1. SiGe (Cm), at 1.5 GPa: DFT-PBEsol cell parameter a 12.95 Å, unit cell dimension b 3.908 Å, lattice parameter c 5.521 Å, mass density 3.968 g/cc, avg. NN distance rNN 2.369 Å, minimum distance from Ge to its nearest neighbors 2.390 Å
2. rhombohedral NiPd (R-3m): DFT-PBEsol mean density of states in a window of roughly ±0.2 eV centred on EF 1.582 states/eV per atom, ⟨vF⟩ 2.963 10⁵ m/s, largest local spin magnetic moment μ_spin 0.836 μ_B
3. rock-salt TlCl (Fm-3m): PET-MAD-S 1.6 (machine-learned potential) volume 33.4 Å³ per atom [measured: TlCl (Pm-3m): volume 29.68 Å³/atom (diffraction)]
4. orthorhombic Zr2N2ClBr (Pmm2): PBE+D3(BJ) computed min. direct gap 1.827 eV